At the DFT (PBE) level, the (11-20) surface of TaNbC2 (R-3m) (4.8 Å film) shows an electron work function of 4.08 eV.
At the HSE06@PBE level, the rock-salt RbF(0 0 1) surface (11.5 Å thick) shows a valence band maximum below the vacuum level of 7.45 eV.
At the SevenNet-0 (machine-learned potential) level, Cl substituting for O (site 3 of 4) in Mg3ZnO4 (Pmm2) (1 in 16) shows a substitution energy E$_{sub}$ of 3.78 eV.
At the revPBE level, C15 CaPt2 (Fd-3m) shows a mean density of states in a window of roughly ±0.4 eV centred on E$_{F}$ of 0.596 states/eV per atom.
According to DFT (PBEsol), the MgGeAs$_{2}$(1 1 0) surface (I$\bar{4}$2d, no. 122) (4.2 Å thick) has an EA of 4.32 eV.
At the DFT (PBEsol) level, CaCd$_{2}$Sb$_{2}$ (P$\bar{3}$m1, no. 164) shows a lattice parameter a of 4.642 Å and a lattice parameter c of 7.495 Å. Measurements on it find a = 4.649, c = 7.597 Å (diffraction).
At the r2SCAN+rVV10 level, the Sn$_{Mo}$ defect (site 2 of 2) in δ-MoN (P6$_{3}$mc, no. 186) (1/16 substitution) shows a substitution energy E$_{sub}$ of 4.94 eV.
At the DFT (PBEsol) level, the (11-20) surface of Hf2PtNiSn2 (R3m) (8.7 Å film) shows a surface energy of 2.04 J/m2.
According to DFT (PBE), RuCoSi2 (P4/mmm) has a bulk modulus B of 234 GPa.
At the DFT (r2SCAN) level, the HfVSe$_{4}$(0 0 1) surface (P2$_{1}$/c, no. 14) (6.0 Å thick) shows an electron work function of 5.31 eV.
At the PBE+D3(BJ) level, MoO$_{3}$ (Ama2, no. 40) shows a formation energy of -1.92 eV atom⁻¹. As measured, MoO3 (Pnma) has a formation enthalpy of -180 kcal/mol.
At the HSEsol level, the SnSi$_{5}$(11$\bar{2}$0) surface (P3m1, no. 156) (H-capped slab of thickness 4.0 Å) shows an EA of 2.81 eV.
At the DFT (r2SCAN) level, the MgSnSTe(11$\bar{2}$0) surface (R3m, no. 160) (6.1 Å thick) shows an EA of 3.29 eV.
At the DFT (PBEsol) level, HfTa2NbC4 (P2/m) shows a mean density of states in a window of roughly ±0.4 eV centred on E$_{F}$ of 0.304 states/eV per atom.
At the DFT (PBEsol) level, the neutral Ge$_{Si}$ defect in HfGeSi$_{4}$N$_{8}$ (I$\bar{4}$, no. 82) (28-atom supercell, elemental reference states) shows a formation enthalpy of 2.29 eV.
At the DFT (PBEsol) level, the (001) surface of ferruccite (NaBF4) (Cmcm) (3.4 Å film) shows an EA of 1.58 eV.
At the DFT (LDA) level, CdNiCl$_{4}$ (C2/m, no. 12) shows a largest atomic spin magnetic moment of 1.377 μ_B.
At the DFT (PBEsol) level, the WC-type MoP(11$\bar{2}$0) surface (9.6 Å thick) shows a surface energy of 2.73 J/m2.
At the DFT (r2SCAN) level, the P$_{S}$ defect in a sheet of ordered Hf$_{0.5}$Ti$_{0.5}$SSe (1/12 substitution) shows an electron work function of 6.21 eV.
According to DFT (PBEsol), GeHfSiN$_{4}$ (Pm, no. 6) (remark: doubtful) has a hole conductivity effective mass (directional harmonic mean) of 1.546 m_e.
At the DFT (PBEsol) level, the Hf$_{In}$ defect (site 2 of 2) in InAl$_{2}$P$_{3}$ (Cm, no. 8) (1/6 substitution) shows a lattice parameter a of 14.66 Å, a unit cell dimension b of 3.956 Å, a lattice parameter c of 9.420 Å, an average bond length at the dopant site (4 nearest neighbors) of 2.503 Å and a per-atom volume change ΔV/V$_{0}$ of -0.019 %.
At the DFT (LDA) level, the In$_{Nb}$ defect in a sheet of Nb$_{2}$CS$_{2}$ (1/14 substitution) shows a mean density of states in a window of roughly ±0.4 eV centred on E$_{F}$ of 0.247 states/eV per atom.
At the DFT (PBE) level, ordered Sr$_{2}$Mg$_{0.5}$Zn$_{0.5}$B$_{2}$O$_{6}$ (C2/m, no. 12) shows a calculated E$_{gap}$ of 4.10 eV.
According to DFT (r2SCAN), the (110) surface of Fe3MnPtNi (P4mm) (5.4 Å film) has a calculated E$_{gap}$ of 0.00 eV.
According to DFT (PBE), the ordered NiGe$_{0.5}$Si$_{0.5}$(1 0 0) surface (P2$_{1}$, no. 4) (13.6 Å thick) (remark: doubtful: it includes the strain energy of another functional's geometry) has a surface energy of 0.33 J/m2.
At the DFT (PBEsol) level, MnFeCo2 (P4mm) (remark: doubtful) shows a mean density of states in a window of roughly ±0.2 eV centred on E$_{F}$ of 1.499 states/eV per atom, an avg. Fermi velocity v$_{F}$ of 2.599 10⁵ m/s, a spin polarization near the Fermi level of -16.48 %, a polycrystalline shear modulus in the Voigt-Reuss-Hill approximation of 130.0 GPa, an isotropic Young's modulus in the Voigt–Reuss–Hill (VRH) scheme of 311.1 GPa and a C$_{11}$ of 405.9 GPa.
According to DFT (r2SCAN), the P$_{Se}$ defect (site 2 of 3) in ordered Mg$_{0.5}$Hg$_{0.5}$Te$_{0.25}$Se$_{0.75}$ (R3m, no. 160) (1/12 substitution) (remark: doubtful: it includes the strain energy of another functional's geometry) has a substitution energy E$_{sub}$ of 1.78 eV.
At the PBE+D3(BJ) level, an isolated sheet of NiTe (R$\bar{3}$m, no. 166) (1-layer slab) shows an energy of cleavage of 0.88 J/m2.
At the DFT (PBEsol) level, the CaH$_{2}$(1 1 0) surface (Fm$\bar{3}$m, no. 225) (11.4 Å thick) shows an extent of the slab's atomic coordinates along the surface normal of 9.522 Å and a closest atom–atom distance of 2.227 Å.
According to DFT (PBE), the P$_{Si}$ defect in wurtzite SiC (1/18 substitution) (remark: doubtful) has a total magnetization of the cell of 0.244 μ_B and a largest atomic spin magnetic moment of 0.014 μ_B.
According to DFT (LDA), a sheet of CdI2-type MgI2 (P-3m1) (2 layers) has a valence band maximum below the vacuum level of 6.46 eV.
At the SevenNet-0+D3(BJ) (machine-learned potential) level, the neutral V$_{S}$ defect in ordered InSe$_{0.5}$S$_{0.5}$ (P$\bar{3}$m1, no. 164) (-1.5% biaxial (0001) strain, 32-atom supercell, elemental reference states) shows a formation enthalpy of 2.15 eV.